At the MACE-MPA-0 (machine-learned potential) level, the Mn-Fe-Co-Ni compound MnFe2Co4Ni5 [Pmm2, orthorhombic] shows an atomic volume of 11 Å^3/atom.
At the r2SCAN level, CsLiCoF4 [P4/mmm] shows an atomic volume of 16 Å^3/atom.
At the PBE level, Li7Ni9Sb8 (lithium nickel antimonide) [Fm-3m, cubic] shows an atomic volume of 16 Å^3/atom.
According to PET-OMAD-S+D3(BJ) (machine-learned potential), Cs3CuO (cesium copper oxide) [P63/mmc, hexagonal] (uniaxial [1-100] strain of -0.5%) has an atomic volume of 33 Å^3/atom.
At the MACE-MPA-0 (machine-learned potential) level, AuAgI2 (gold silver iodide) [R3m, rhombohedral] shows an atomic volume of 36 Å^3/atom.
At the PBEsol level, TiNbCr2C2 (titanium niobium chromium carbide) [P4mm, tetragonal] shows an atomic volume of 11 Å^3/atom.
At the PBEsol level, Ca3Mn2O7 (calcium manganese oxide) [Cmcm, orthorhombic] (-1.2% (001) biaxial strain) shows an atomic volume of 11 Å^3/atom. As measured, unstrained Ca3Mn2O7 (Cmcm) has a volume of 11.21 Å³/atom (diffraction).
At the rev-vdW-DF2 level, HfZrSe3Te [P3m1] (-1% biaxial strain in the (0001) plane) shows an atomic volume of 26 Å^3/atom.
According to PBE+rVV10L, AlCu [R-3m] has an atomic volume of 14 Å^3/atom. Experimentally, AlCu (C2/m) has a volume of 14.03 Å³/atom (diffraction).
According to PET-OMat-S (machine-learned potential), rutile NbO2 [P42/mnm] (at 9 GPa) has an atomic volume of 12 Å^3/atom. Experiment gives NbO2 (I41/a) at ambient pressure a volume of 11.72 Å³/atom (diffraction).
According to r2SCAN, Na4TiP2O9 [Cmme, orthorhombic] (uniaxial [001] strain of -1%) has an atomic volume of 13 Å^3/atom.
At the PBE level, Ga3AlP3As [Amm2] (-1.2% uniaxial strain along [100]) shows an atomic volume of 21 Å^3/atom.